Simulation summary

formula & space group & system & theory & remark & theoretical smallest valence-to-conduction band gap at the same k-point [eV] & experiment \\
\hline
monoclinic GeCSi10 & Cm & shear strain of +1.12% between the [010] and [001] directions & DFT-PBE & doubtful: the gap is so narrow that the bands may be crossed or inverted & 0.056 & - \\
monoclinic Sn4S3Se5 & Cm & - & HSEsol & - & 1.340 & - \\
trigonal tungsten sulfide selenide (WSeS) & P-3m1 & - & rev-vdW-DF2 & - & 0.898 & WSeS (alloy, P63/mmc): optical gap 1.77 eV (1 layer, micro-photoluminescence peak) \\
orthorhombic BaSrZr2O6 & Pmm2 & - & PBE0@PBE & - & 6.123 & - \\
MoSSe & - & 2D sheet, +1% in-plane biaxial strain & DFT (r2SCAN) & - & 1.548 & - \\
Sb2STe2 & - & 2D sheet, -1.2% in-plane biaxial strain & DFT-PBE & - & 0.826 & - \\
hexagonal BeLa2Sb2Te & P-6m2 & - & HSE06@PBE & - & 1.667 & - \\
rhombohedral ZnScAlO4 & R3m & - & mBJ & - & 4.123 & - \\
orthorhombic Cd4HgSe5 & Imm2 & - & DFT-PBEsol & doubtful: the gap is so narrow that the bands may be crossed or inverted & 0.135 & - \\
tetragonal Pb2ZrSnO6 & P4/mmm & - & mBJ & - & 3.295 & - \\
rhombohedral SrCdF4 & R-3m & at p = 8 GPa & RPBE & - & 5.109 & - \\
rhombohedral cadmium metagermanate (CdGeO3) & R-3c & +2% biaxial strain parallel to (0001), zero out-of-plane strain & WC & - & 0.691 & - \\